DFT results

Li [Fm-3m] / DFT (PBEsol) / intrinsic resistivity at 300 K 10 micro-ohm cm; vs experiment: Li (bcc, Im-3m): resistivity 8.55 μΩ cm (273 K)
AlB2-type ScB2, under biaxial strain of -0.8% in the (10-10) plane / DFT (r2SCAN) / intrinsic resistivity at 300 K 8 micro-ohm cm; vs experiment: unstrained ScB2 (P6/mmm): resistivity 15 μΩ cm (295 K)
alpha-Mg / DFT (r2SCAN) / intrinsic resistivity at 300 K 4 micro-ohm cm; vs experiment: resistivity 4.4 μΩ cm (hcp)
B11 AuTi / DFT (PBEsol) / intrinsic resistivity at 300 K 16 micro-ohm cm
TaSiC2 [P3m1] / DFT (PBEsol) / intrinsic resistivity at 300 K 67 micro-ohm cm
PtSn2 [Fm-3m], on the lattice of PtAl2 / DFT (PBEsol) / intrinsic resistivity at 300 K 13 micro-ohm cm
α-Ti [P63/mmc], -2.4% biaxial strain in the (0001) plane, other dimensions held / DFT (r2SCAN) / intrinsic resistivity at 300 K 41 micro-ohm cm; vs experiment: unstrained Ti (P63/mmc): resistivity 43.1 μΩ cm (295 K, ideal resistivity)
infinite-layer CuCaO2, under biaxial strain of -1% in the (100) plane / DFT (PBEsol) / intrinsic resistivity at 300 K 6 micro-ohm cm
Ag2O [P-3m1], on the lattice of Ti2O / DFT (PBEsol) / intrinsic resistivity at 300 K 16 micro-ohm cm
fcc Ag, (001) plane strained biaxially by -3%, remaining dimensions unchanged / DFT (PBEsol) / intrinsic resistivity at 300 K 1 micro-ohm cm; vs experiment: unstrained Ag (fcc, Fm-3m): resistivity 1.62 μΩ cm (293 K)
rock-salt LaTe, (111) plane strained biaxially by -4.5%, remaining dimensions unchanged / DFT (r2SCAN) / intrinsic resistivity at 300 K 20 micro-ohm cm; vs experiment: unstrained LaTe (NaCl type, Fm-3m): resistivity 50 μΩ cm
rutile-type RuO2, at a pressure of 1.5 GPa / DFT (PBEsol) / intrinsic resistivity at 300 K 39 micro-ohm cm; vs experiment: RuO2 (rutile, P42/mnm) at ambient pressure: resistivity 35 μΩ cm (single crystal, 295 K)